DFT results

Task: estimate the r²SCAN result for SrCaMg2In4 (R-3m).
Answer: volume 28.3 Å³/atom

Q: What does r²SCAN give for tetragonal CeAgAs2 (P4/nmm)?
A: The net magnetic moment is 0.00 μB/atom.
Experimentally, CeAgAs2 (orthorhombic ordered variant of HfCuSi2 type, Pbcm) has a saturation moment per atom of 0.3 μB (single crystal, in a saturating field, 2 K, isothermal magnetisation).

Task: estimate the r²SCAN result for Sc2Ir6P (Fm-3m).
Answer: states at the Fermi level 0.42 per eV per atom

Q: What does r²SCAN give for Nb2V4C3S3 (C2/c)?
A: The net magnetic moment is 0.00 μB/atom.